Computed values

crystal & space group & case & experiment & functional & remark & result \\
\hline
SnPbSeTe & Cm, No. 8 & - & - & rSCAN & - & calculated band gap 0.21 eV \\
wurtzite aluminium arsenide & - & same cell size and shape as GaAs & unstrained AlAs (F-43m): longitudinal speed of sound 5.7 km/s (approximate, derived from GaAs/AlAs superlattice line frequencies with elastic model, along growth axis, Raman folded acoustic phonons); unstrained AlAs (cubic, F-43m): Debye temperature 417 K (300 K) & DFT (PBEsol) & - & stiffness matrix element C33 151.5 GPa; stiffness matrix element C44 30.65 GPa; v$_{L}$ (polycrystal) 5.822 km s⁻¹; aggregate shear-wave velocity V$_{S}$ 3.191 km s⁻¹; θ$_{D}$ from elastic constants 374.3 K \\
TiGeC2 & P63mc & +1.6% biaxial strain in the (0001) plane & - & GW (G₀W₀@PBE) & - & calculated smallest direct gap 1.714 eV \\
Sr2ZnReO6 & Fm-3m & - & Sr2ZnReO6 (I4/m): volume 12.46 Å³/atom (diffraction) & DFT (PBEsol) & - & volume 12.4 Å^3/atom \\
CdHgSSe & P3m1, No. 156 & - & - & DFT (r2SCAN) & - & volume 27.5 Å^3/atom \\
ordered Mg$_{0.5}$Zn$_{0.5}$O & P4/mmm, No. 123 & -1.6% [110] uniaxial strain & Mg0.5Zn0.5O (alloy): band gap 4.5 eV (film) & DFT (PBEsol) & - & calculated band gap 1.61 eV \\
ordered Cd$_{0.8}$Hg$_{0.2}$Se & Imm2, No. 44 & - & - & PET-OMat-S (machine-learned potential) & - & volume 30.1 Å^3/atom \\
beta-Ge3N4 & P63/m & -1.2% biaxial strain in the (0001) plane & - & WC & - & hole effective mass (harmonic mean over directions) 1.745 mₑ \\
CaSrO4 & I422 & - & - & DFT (PBEsol) & without LO-TO splitting & highest phonon wavenumber at q = 0 (without LO–TO splitting) 875 cm⁻¹ \\
Mg$_{2}$CdPbO$_{4}$ & P4mm, No. 99 & - & - & rev-vdW-DF2 & - & volume 15.3 Å^3/atom \\
Mn$_{2}$HfTiO$_{6}$ & R3, No. 146 & - & - & SevenNet-l3i5 (machine-learned potential) & - & softest optical mode frequency at q = 0 (negative if unstable) 129.9 cm⁻¹ \\
Hf$_{2}$SnSiO$_{8}$ & I$\bar{4}$m2, No. 119 & (100) plane strained biaxially by +2% & - & DFT (PBE) & - & lattice constant c 6.545 Å; crystallographic density D$_{x}$ 7.022 g/cc; ⟨d$_{NN}$⟩ 1.860 Å; distance from hafnium to the closest atom in its first coordination shell 2.058 Å; maximum distance from Hf to its first-shell neighbors 2.298 Å; (100) out-of-plane strain -1.684 % \\
ordered Hf$_{0.5}$Zr$_{0.5}$O$_{2}$ & Pmma, No. 51 & - & - & DFT (PBEsol) & - & volume 20.7 Å^3/atom \\
BaCoSO & Cmcm, No. 63 & FM ordering & - & DFT (PBE) & - & total magnetic moment per atom 0.74 μB per atom \\
scandium orthoniobate & P2$_{1}$, No. 4 & - & ScNbO4 (monoclinic wolframite-type, P2/c): band gap 4.8 eV (powder, UV-vis diffuse reflectance) & GW (G₀W₀@PBE) & - & calculated band gap 4.02 eV \\
rhombohedral barium metatitanate & R3m, No. 160 & - & BaTiO3 (tetragonal, P4mm): smallest direct gap 3.05 eV (single crystal, 298 K, from k^2 extrapolation, optical absorption edge) & GW (G₀W₀@PBE) & - & calculated smallest direct gap 4.747 eV \\
Ba$_{2}$TiSnO$_{6}$ & Pmm2, No. 25 & -1.6% [001] uniaxial strain & - & DFT (PBEsol) & - & electron band mass 0.34 mₑ \\
SnPtS$_{4}$ & P$\bar{3}$m1, No. 164 & - & - & PET-OMAD-S+D3(BJ) (machine-learned potential) & doubtful: it relaxed to a cell whose proportions differ from the given one's by over 8% & formation energy -0.56 eV per atom \\
rock salt titanium(III) nitride & Fm$\bar{3}$m, No. 225 & - & - & DFT (PBE) & without LO-TO splitting & highest phonon wavenumber at q = 0 (without LO–TO splitting) 506 cm⁻¹ \\
indium(II) selenide & - & 2D sheet, uniaxial strain of +0.8% in the sheet plane, transverse to the shortest primitive vector & - & HSE06@PBE & - & calculated band gap 1.94 eV \\
HfTiW2Mo2 & Imm2 & on the lattice of HfZrW2Mo2 & - & LAK & - & density of states within about 0.2 eV of the Fermi energy 0.419 states/eV per atom \\
Ge$_{2}$Y$_{2}$Te$_{5}$ & P$\bar{3}$m1, No. 164 & - & - & GW (G₀W₀@PBE) & - & calculated smallest direct gap 1.302 eV \\
HfTiO4 & Pmn21 & - & - & DFT (PBE) & - & maximum distance from Hf to its first-shell neighbors 2.119 Å \\
Al$_{2}$MnNi & P4/mmm, No. 123 & (100) plane strained biaxially by -4.5% & - & DFT (PBE) & - & lattice constant c 6.130 Å; crystallographic density D$_{x}$ 5.759 g/cc; ⟨d$_{NN}$⟩ 2.491 Å; distance from manganese to the closest atom in its first coordination shell 2.555 Å; maximum distance from Mn to its first-shell neighbors 2.947 Å; (100) out-of-plane strain 5.191 % \\
zinc blende gallium monoarsenide & F$\bar{4}$3m, No. 216 & +4.5% strain along [110], no Poisson relaxation & - & bond-order (force field) & - & softest optical mode frequency at q = 0 (negative if unstable) 288.2 cm⁻¹ \\
Nb$_{2}$WMoO$_{8}$ & C2/m, No. 12 & (100) plane strained biaxially by +1.6% & - & RPBE & - & total magnetic moment per atom 0.08 μB per atom \\
vanadium(IV) telluride & - & 2D sheet & - & DFT (LDA) & doubtful & density of states within about 0.2 eV of the Fermi energy 0.895 states/eV per atom; maximum site-projected spin moment 0.061 μ_B \\
HfZr$_{6}$TiN$_{8}$ & P2/m, No. 10 & +3% strain along [010], no Poisson relaxation & - & DFT (PBE) & - & density of states within about 0.4 eV of the Fermi energy 0.356 states/eV per atom \\
Zr2VRu3Si3 & Amm2 & - & - & PET-OMat-S (machine-learned potential) & - & volume 15.3 Å^3/atom \\
trigonal elemental selenium & P3$_{2}$21, No. 154 & - & - & DFT (LDA) & - & structural energy difference relative to the P3121 form 0.00 meV atom⁻¹ \\
TiTaGe$_{2}$ & Pmm2, No. 25 & (100)-plane biaxial strain: +2%, cell clamped out of plane & - & MACE-MPA-0 (machine-learned potential) & - & strain energy 12.41 meV atom⁻¹; mean in-plane normal stress in the tension-positive convention 5.776 GPa \\
B$_{2}$NP & P$\bar{6}$m2, No. 187 & pressurized to 4 GPa & - & r2SCAN+D3(BJ) & - & hole effective mass (harmonic mean over directions) 0.107 mₑ \\